Calculated properties

According to EAM (force field), Pt7Cu in Fm-3m (at 2.5 GPa) has a cell volume per atom of 14 Å3/atom. As measured, Pt7Cu (Fm-3m) at ambient pressure has a volume of 14.77 Å³/atom (diffraction).
At the SOGGA11 level, hexagonal CoWSb2 in P6_3/mmc, no. 194 shows a frequency of the lowest Γ-point optical mode (negative values denote imaginary frequencies) of 78.32 cm^-1.
According to DFT-r2SCAN, β-Y2NCl3 has an electron effective mass m* of 1.41 m₀.
According to WC, rhombohedral GaAl4P4Bi in R3m, no. 160 has a near-Fermi-level density of states (DOS, window half-width ≈ 0.2 eV) of 0.091 states/eV per atom.